{"formula": "VGe", "sg": "Pnma", "xc": "r²SCAN", "largest atomic moment [μB]": 1.51, "magnetisation [T]": 0.00, "size of the spin polarisation at Fermi level [%]": 0.00, "lead of parallel spins over the best other order [meV per magnetic atom]": -64.1}
{"formula": "Mo1 S2 Se2 W1", "sg": "P-6m2, no. 187", "xc": "HSE06+D3", "calculated least direct gap [eV]": 1.14, "calculated band gap with spin-orbit coupling [eV]": 0.89, "density [g/cm³]": 7.83, "energy above competing phases [meV/atom]": 45, "measured": "Mo1 S2 Se2 W1 (alloy, P63/mmc): optical gap = 1.74 eV (nanostructure, UV-Vis absorbance)"}
{"formula": "Nb3 O14 Pr3 Sr2", "sg": "C2, no. 5", "xc": "r²SCAN", "remark": "4f moments left out", "magnetic moment [μB per atom]": 0.00}
{"formula": "Ca1 O6 Pt3", "sg": "Cmmm, no. 65", "case": "temperature: 300", "xc": "r²SCAN", "lattice thermal conductivity in its best direction at 300 K by the Boltzmann equation in r2SCAN [W/(m K)]": 50.31, "mean lattice thermal conductivity with one isotope of each element at 300 K by the Boltzmann equation in r2SCAN [W/(m K)]": 43.24, "share of the heat-carrying phonons' scattering that is by four-phonon collisions at 300 K by the Boltzmann equation in r2SCAN [%]": 4.5, "free path beyond which half of the heat is carried at 300 K by the Boltzmann equation in r2SCAN [nm]": 166.0, "lattice thermal conductivity along a at 300 K by the Boltzmann equation in r2SCAN [W/(m K)]": 42.26, "lattice thermal conductivity along b at 300 K by the Boltzmann equation in r2SCAN [W/(m K)]": 35.38}
{"formula": "TlAgAlOF5", "sg": "Imma", "xc": "r²SCAN+rVV10, averaged at 300 K", "mean hole mass [mₑ]": 3.35}
{"formula": "BeGeN2", "sg": "Pmc21", "xc": "HSE", "magnetic moment [μB per atom]": 0.00}
{"formula": "Ta5W4B2", "sg": "Cmmm", "case": "(101) surface", "xc": "r²SCAN", "surface energy [J/m²]": 3.22}
{"formula": "Cu2 O3 Ti1", "sg": "Pmmn, no. 59", "xc": "r²SCAN+U+rVV10", "static dielectric constant": 11.0}
{"formula": "Be3 In1 P1 S3", "sg": "R3m, no. 160", "xc": "HSE", "calculated least direct gap [eV]": 2.96, "calculated band gap with spin-orbit coupling [eV]": 2.95}
{"formula": "rock-salt AlN", "xc": "r²SCAN+rVV10", "lattice thermal conductivity in its best direction at 300 K by the Boltzmann equation in r2SCAN [W/(m K)]": 79.52}
{"formula": "ordered In0.25Ga0.75S", "sg": "P21/m, no. 11", "case": "(001) surface", "xc": "r²SCAN+rVV10", "surface energy [J/m²]": 0.55}
{"formula": "O2 Te1", "sg": "Pbcn, no. 60", "xc": "HSE", "magnetic moment [μB per atom]": 0.00}
{"formula": "CaGa4O7", "sg": "C2/c", "case": "(100) surface", "xc": "r²SCAN", "surface energy [J/m²]": 1.22}
{"formula": "B6 La1", "sg": "Pm-3m, no. 221", "xc": "r²SCAN", "width of the clear window above the lowest plasmon [eV]": 0.22, "width of the hyperbolic range of photon energy [eV]": 0.00, "chroma C*": 17, "lightness L*": 54, "redness a*": -15, "yellowness b*": -8}
{"formula": "K2AgAuTe2", "sg": "C2/m", "xc": "r²SCAN", "density [g/cm³]": 4.66, "energy above competing phases [meV/atom]": 82, "cohesive energy [eV/atom]": 2.78}
{"formula": "Bi2 Ge1 O5", "sg": "Cmc21, no. 36", "xc": "HSE06 with spin-orbit coupling", "excess of the least direct gap over the band gap with spin-orbit coupling in HSE06 [eV]": 0.16}